trigonal HfP2O6F2 (P-3m1, #164)
functional: SevenNet-l3i5+D3(BJ) (machine-learned potential)
frequency of the lowest Γ-point optical mode (negative values denote imaginary frequencies): 45.50 1/cm

hexagonal CaCdSn (P63/mmc, #194)
functional: SG4
theoretical E_gap: 0.00 eV

tetragonal FeV2InN (P4/mmm, #123)
functional: PBEsol
formation energy from the elements: -0.44 eV/atom

orthorhombic SrSnO3 (Pnma), +3.6% shear strain between [001] and [010]
functional: LDA
hole eff. mass (directional harmonic avg.): 1.899 m0

hexagonal CrMoRu6 (P-6m2, #187), under uniaxial strain of +2% in the [11-20] direction
functional: HSE06
remark: doubtful: the cell isn't fully relaxed
density of states N(E) averaged over approximately EF ± 0.2 eV: 0.817 states/eV per atom
elastic strain energy: 5.574 meV atom⁻¹
uniaxial stress (tension positive): 7.434 GPa

monoclinic C8H8BrNO2 (P21, #4)
functional: r²SCAN+D3(BJ)
distance from N to its farthest first-shell neighbor: 1.012 Å

GaTaO4 (Imm2)
functional: PBEsol
formation energy from the elements: -2.44 eV/atom

trigonal Cu3Pb3Se5Te (P3m1, #156)
functional: PBEsol
density of states N(E) averaged over approximately EF ± 0.4 eV: 0.548 states/eV per atom

ZrMn2Zn3 (P4/mmm), -1% biaxial strain in the (001) plane
functional: PBEsol
volume: 14.6 Å^3/atom

tetragonal Ru2Co5Ni (I4/mmm, #139)
functional: PBEsol
calculated density: 10.51 g cm⁻³
⟨dNN⟩: 2.492 Å
unit-cell parameter a: 4.997 Å
cell length c: 7.031 Å
avg. NN distance at the Ru site (12 neighbors): 2.494 Å

monoclinic HfScCu2Si2 (P21/m, #11)
functional: PET-OMAD-S (machine-learned potential)
bulk modulus B0: 128 GPa

rhombohedral Li3In2 (R-3m, #166)
functional: LAK
density of states N(E) averaged over approximately EF ± 0.2 eV: 0.191 states/eV per atom

MgGeO3 ilmenite, under uniaxial strain of -0.5% in the [1-100] direction
functional: HSE06
theoretical E_gap: 6.03 eV
lab value: unstrained MgGeO3 (Pbca): optical gap 5.68 eV (polycrystal, 295 K, diffuse reflectance)

trigonal BaB2O3F2 (P31m, #157), at the lattice parameters of PbB2O3F2
functional: SCAN+rVV10
electron band mass: 1.72 m0

tetragonal ErIrSi3 (I4mm, #107), under uniaxial strain of +1.6% in the [001] direction
functional: PBEsol
⟨ε⊥⟩: -0.567 %

tetragonal Li4OBr2 (I4/mmm, #139), (110)-plane biaxial strain: -1%
functional: r²SCAN-L
hole eff. mass (directional harmonic avg.): 2.012 m0
mean in-plane stress σ∥ (positive = tensile): -0.521 GPa

orthorhombic LaTaN2O (Fmmm, #69), (001)-plane biaxial strain: +1.5%
functional: PBE0
theoretical minimum direct energy gap: 2.218 eV
lab value: unstrained LaTaN2O (alloy, Imma): band gap 2.0 eV (optical measurement)

rhombohedral NiH3 (R-3c, #167)
functional: vdW-DF2
density of states N(E) averaged over approximately EF ± 0.2 eV: 0.177 states/eV per atom

tetragonal BaScGeF (P4/nmm, #129)
functional: SG4
theoretical E_gap: 0.58 eV

rhombohedral NaScTe2 (R-3m, #166), at the lattice parameters of NaLuTe2
functional: TASK
theoretical minimum direct energy gap: 2.038 eV

trigonal MgTiN2 (P3m1, #156)
functional: PBEsol
polycrystalline shear modulus in the Voigt-Reuss-Hill approximation: 32.88 GPa
Hill Young's modulus EH: 93.21 GPa
C11: 311.8 GPa
C12: 172.4 GPa
C13: 78.78 GPa

K2NiF4-type Sr2SnO4 (I4/mmm, #139), P = 3 GPa
functional: r²SCAN
electron band mass: 0.37 m0

trigonal Cd2Mg2SeTe3 (P3m1, #156)
functional: PBEsol
C33: 63.95 GPa
C44: 10.65 GPa
polycrystalline Poisson's ratio ν (Hill average): 0.357
longitudinal sound velocity vl (polycrystalline): 3.471 km/s
transverse acoustic velocity vT in polycrystalline form: 1.637 km/s
θD from elastic constants: 172.7 K

hexagonal Mn5Ni (P-62m, #189)
functional: optB88-vdW
theoretical E_gap: 0.00 eV